PET-MAD-S 1.6 (machine-learned potential) predicts that orthorhombic GeSi₃C₃Sn (space group Pmm2) has a lowest optical phonon at the zone centre (negative if imaginary) of 104.9 cm⁻¹.
PBE predicts that rhombohedral SnSi₄C₃Ge₂ (space group R3m) (remark: doubtful: it includes the strain energy of another functional's geometry) has an energy of formation of 0.4 eV per atom.
rigid-ion Morse (force field) gives monoclinic MgZn₂O₃ (space group Cm) (biaxial ε_∥ = +0.8%, (001) plane) a volume of 12 Å³ per atom.
PBEsol predicts that orthorhombic CsRb₅Au₂Ge₈ (space group Pmm2) has a calculated band gap of 0.8 eV.
PET-OMat-S (machine-learned potential) predicts that orthorhombic AgCuZrS₃ (space group Cmcm) has an energy of formation of -0.8 eV per atom.
LDA predicts that a sheet of HfSnS2Se2 (-1.5% biaxial strain in its plane) has a work function of 6.0 eV.
revPBE+D3(BJ)+U gives rhombohedral LaAuO₂ (space group R3̄m) a volume of 19 Å³ per atom.
PBEsol gives NaBiHf2O6 (space group P4/mmm) a mean electron mass of 0.41 electron masses.
SevenNet-l3i5 (machine-learned potential) predicts that orthorhombic SnSi₂Ge₃ (space group Imm2) has a volume of 24 Å³ per atom.
optB88-vdW gives rhombohedral ordered CdSe₀.₂Te₀.₈ (space group R3m) (biaxial ε_∥ = -2.4%, (0001) plane) a calculated band gap of 0.3 eV. In the lab, unstrained CdSe0.2Te0.8 (alloy, F-43m) shows a band gap of 1.43 eV (photoluminescence).
PET-OMAD-S (machine-learned potential) predicts that Zn2SeTe (space group P3m1) (+3% shear strain between [11-20] and [1-100]) (remark: without LO-TO splitting) has a top optical phonon of 210 cm⁻¹.
PBEsol predicts that monoclinic TaW₆ (space group C2/m) (biaxial ε_∥ = -1.2%, (001) plane) has a volume of 16 Å³ per atom.
PET-MAD-S 1.6+D3(BJ) (machine-learned potential) gives a 2D sheet of GeAsSe (biaxially strained in plane by +2%) an energy relative to the unstrained cell of 5.680 meV/atom and a mean in-plane stress, positive in tension of 1.024 N/m.
PBEsol gives ilmenite-type sodium niobium oxide (space group R3̄) a density of 4.253 g/cm³, a mean distance to the nearest neighbour of 1.986 Å, a lattice constant a of 5.330 Å, a lattice constant c of 15.61 Å and a mean distance from the Na site to its 6 nearest neighbours of 2.408 Å. Experiment gives it a = 5.335, c = 15.611 Å (diffraction). Experiment gives NaNbO3 (lueshite, Pbcm) a density of 4.44 g/cm³.
PBEsol predicts that tetragonal AgCuSc₂S₄ (space group I4̄) has a shear modulus (Hill average) of 9.43 GPa, a Young's modulus (Hill average) of 27.11 GPa, an elastic constant C11 of 78.27 GPa, an elastic constant C12 of 62.85 GPa and an elastic constant C13 of 69.92 GPa.
GW (G0W0 from PBE) predicts that MoSeTe (space group R3m) (-1% biaxial strain in the (0001) plane) has a calculated smallest direct gap of 1.536 eV.
r2SCAN predicts that orthorhombic BaPbTi₂O₆ (space group Pmm2) (remark: doubtful) has a hole mass (harmonic mean over directions) of 0.940 m_e.
PET-OMAD-S (machine-learned potential) gives triclinic Mg₄SnGeSi₂N₈ (space group P1) a volume of 12 Å³ per atom.
HSE06@PBE gives PbAl2HfO6 (space group Imm2) a calculated band gap of 4.5 eV.
PBE0@PBE gives rhombohedral ordered ZnS₀.₅Se₀.₅ (space group R3m) (+2.4% uniaxial deformation along [0001]) a calculated smallest direct gap of 3.158 eV.
PBEsol predicts that rhombohedral ordered K₀.₅Na₀.₅F (space group R3̄m) (under +6.75% shear between [112̄0] and [0001]) (remark: without LO-TO splitting) has a top optical phonon of 291 cm⁻¹.
LDA predicts that 3R-MoSSe (space group R3m) (at 4 GPa) has a volume of 17 Å³ per atom.
MACE-MPA-0 (machine-learned potential) predicts that orthorhombic W₂MoCrC₄ (space group Pmm2) has a lowest optical phonon at the zone centre (negative if imaginary) of 137.5 cm⁻¹.
r2SCAN gives B20 nickel monosilicide a density of states within about 0.2 eV of the Fermi level of 0.308 states/eV per atom.
PET-OMat-S (machine-learned potential) gives tetragonal NbNi₂Zn (space group P4/mmm) a volume of 13 Å³ per atom.
PBEsol gives monoclinic Li₂MnO₃ (+0.75% uniaxial deformation along [100]) (remark: not the ground state) a calculated band gap of 1.4 eV. In experiments on unstrained Li2MnO3 (C2/m), the optical gap is 2.03 eV (roughly, at an unstated temperature, from the optical absorption edge).
r2SCAN gives tetragonal PtNi₃Al₄ (space group P4/mmm) (biaxial ε_∥ = +1.6%, (001) plane) (remark: doubtful: it includes the strain energy of another functional's geometry) an energy relative to the unstrained cell of 4.100 meV/atom.
PBEsol+U predicts that monoclinic VCuBr₂F (space group P2/m) (under an applied pressure of 2.5 GPa) has a calculated band gap of 0.9 eV.
MACE-MPA-0 (machine-learned potential) predicts that rhombohedral KRbPb₂O₃ (space group R3̄m) has a shear modulus (Hill average) of 12.01 GPa, a Young's modulus (Hill average) of 29.07 GPa, an elastic constant C11 of 52.75 GPa, an elastic constant C12 of 15.80 GPa, an elastic constant C13 of -0.23 GPa and an elastic constant C33 of 27.68 GPa.
LDA gives orthorhombic Cs₂Pb₂ClBr₅ (space group Fmm2) a bulk modulus of 26 GPa.
PBEsol gives orthorhombic SrYIr₄C₄ (space group F222) a volume of 14 Å³ per atom.
r2SCAN predicts that orthorhombic TaNbO₅ (space group Pmm2) (under +3.38% shear between [100] and [001]) has a calculated smallest direct gap of 2.994 eV.